Calculated properties

According to PET-MAD-S 1.6 (machine-learned potential), hexagonal V2ScN2I (space group No. 187) has a volume of 14.1 Å³/atom.
At the PBE level, zincblende MgSe shows a volume of 26.9 Å³/atom.
According to PBEsol, hexagonal PbAgSc4 (space group No. 187) has a volume of 21.9 Å³/atom.
According to PBE+D3(BJ), trigonal Sn2SSe3 (space group No. 156) (at 3 gigapascals) has a volume of 22.9 Å³/atom.
At the PBE level, trigonal HgCd5Te6 (space group No. 156) shows a volume of 36.5 Å³/atom.
At the PET-OMat-S (machine-learned potential) level, orthorhombic CoScH2 (space group No. 47) shows a volume of 9.4 Å³/atom.
At the PET-OMat-S+D3(BJ) (machine-learned potential) level, perite BiPbO2Cl ((100) in-plane biaxial strain of -3%) shows a volume of 18.7 Å³/atom. Experiment gives unstrained BiPbO2Cl (Cmcm) a volume of 19.49 Å³/atom (diffraction).
At the optB88-vdW level, C54 TiGe2 (space group Fddd) shows a volume of 16.8 Å³/atom. In the lab, it shows a volume of 15.97 Å³/atom (diffraction).
According to PBE+D4, rhombohedral AlGaNSb (space group No. 160) (at 4 gigapascals) has a volume of 17.1 Å³/atom.
At the PBEsol level, HfZr3O8 (space group I-42m) (+0.75% biaxial strain in the (110) plane) shows a volume of 11.2 Å³/atom.
At the PBE level, VNbO4 (space group Cmmm) (+3% uniaxial strain along [010]) shows a volume of 11.4 Å³/atom.
At the PBE+U level, hexagonal Mn2K2CsF9 (space group No. 190) shows a volume of 17.7 Å³/atom.
At the PBEsol level, cubic Mg2Pt (space group No. 225) shows a volume of 20.0 Å³/atom.
According to MEAM (force field), L10 NiCo has a volume of 11.0 Å³/atom.
At the r2SCAN level, monoclinic Ti5TlS8 (space group No. 12) ((001) in-plane biaxial strain of +2.4%) shows a volume of 19.3 Å³/atom.
At the PBE level, hexagonal CoCsCl3 (space group No. 194) shows a volume of 28.1 Å³/atom. Measurements on it find a volume of 27.09 Å³/atom (diffraction).